Simulation summary

At the DFT-r2SCAN level, Ti2Pd2SiGe in P21/m (2 + 2 superlattice) shows an atomic volume of 15.1 Å3/atom.
According to DFT-r2SCAN, KRbBr2F2 in Cmmm (1 + 1 superlattice) has an atomic volume of 25.3 Å3/atom.
At the DFT-r2SCAN level, NiPtAu2Ag4 in Pc (2 + 2 superlattice) shows an atomic volume of 16.2 Å3/atom.
At the PET-OMAD-S+D3(BJ) (machine-learned potential) level, CaMgPb2P4 in I-4 (3 + 3 superlattice) shows an atomic volume of 27.3 Å3/atom.
According to DFT-HSE06, FeRuN4 in P21212 (2 + 2 superlattice) has an atomic volume of 8.2 Å3/atom.
As measured, Ce2O3 (P321) has a volume of 15.80 Å³/atom (diffraction). According to OFR2, Ce2O3 in P-3m1 has an atomic volume of 14.9 Å3/atom.
At the PET-OMat-S (machine-learned potential) level, CdHgZn4Se2Te4 in C222 (2 + 2 superlattice) shows an atomic volume of 26.6 Å3/atom.
According to DFT-PBEsol, MgCdAt4 in I-4 (3 + 3 superlattice) has an atomic volume of 43.0 Å3/atom.